{"compound": "cubic Ac₂FeNaSe₆", "space_group": "Fm3̄m, cubic", "method": "PBEsol", "theoretical bandgap energy [eV]": 0.00}
{"compound": "cubic BaBiS₃", "space_group": "Pm3̄m, cubic", "method": "PBEsol+SOC", "electronic DOS in a window of about ±0.2 eV centered on the Fermi energy [states/eV per atom]": 0.595}
{"compound": "triclinic C₃H₆N₁₀O₃", "space_group": "P1, triclinic", "system": "at 4 GPa", "method": "rVV10", "theoretical minimum direct band gap [eV]": 1.386}
{"compound": "orthorhombic AsAu₂K", "space_group": "Cmcm, orthorhombic", "method": "PBEsol", "E_f [eV per atom]": -0.22}
{"compound": "C12H4N2Se2", "space_group": "P-1", "method": "SG4", "effective mass of electrons [mₑ]": 1.85}
{"compound": "Pb3Sc2Cr2As2O5", "space_group": "I4/mmm", "method": "SevenNet-l3i5 (machine-learned potential)", "average volume per atom [Å3/atom]": 16.7}
{"compound": "cubic GeRe₃", "space_group": "Pm3̄n, cubic", "method": "HSE06", "theoretical bandgap energy [eV]": 0.00}
{"compound": "cubic tin(IV) oxide", "space_group": "Fd3̄m, cubic", "system": "+4.5% shear strain between [110] and [001]", "method": "PBEsol", "remark": "doubtful", "reciprocal of the direction-averaged inverse hole effective mass [mₑ]": 3.092}
{"compound": "tetragonal carbon dioxide", "space_group": "P4₂/mnm, tetragonal", "system": "at 1 GPa", "measured": "CO2 (Pa-3) at ambient pressure: volume 14.82 Å³/atom (150 K, diffraction)", "method": "LDA", "average volume per atom [Å3/atom]": 11.7}
{"compound": "cubic CuZnZr₆", "space_group": "Pm3̄, cubic", "method": "PET-OMat-S (machine-learned potential)", "E_f [eV per atom]": -0.06}
{"compound": "AgScSe2", "space_group": "P3m1", "method": "PET-MAD-S 1.6 (machine-learned potential)", "E_f [eV per atom]": -1.26}
{"compound": "rhombohedral CuK₅Sb₂", "space_group": "R3̄m, rhombohedral", "method": "HSE06", "effective mass of electrons [mₑ]": 0.19}
{"compound": "monoclinic As₃Ga₆P₂Sb", "space_group": "Cm, monoclinic", "method": "r2SCAN", "unit cell dimension a [Å]": 6.945, "b lattice parameter [Å]": 12.04, "lattice constant c [Å]": 7.006, "ρ_calc [g/cm^3]": 4.964, "average nearest-neighbour interatomic distance [Å]": 2.420, "cell angle beta (conventional cell) [deg]": 109.2}
{"compound": "monoclinic Co₂Cu₅Ni₅", "space_group": "C2/m, monoclinic", "method": "PET-OMat-S (machine-learned potential)", "bulk modulus [GPa]": 177}
{"compound": "hexagonal Ag₂CuMg₃Y₃", "space_group": "P6̄2m, hexagonal", "method": "PET-MAD-S 1.6 (machine-learned potential)", "G_VRH [GPa]": 17.36, "aggregate Young's modulus Y (VRH) [GPa]": 47.11, "C11 [GPa]": 77.49, "C12 [GPa]": 37.70, "C13 [GPa]": 52.13, "C33 [GPa]": 57.02}
{"compound": "monoclinic FNS₃", "space_group": "Pc, monoclinic", "method": "r2SCAN+D3(BJ)", "E_f [eV per atom]": -0.20}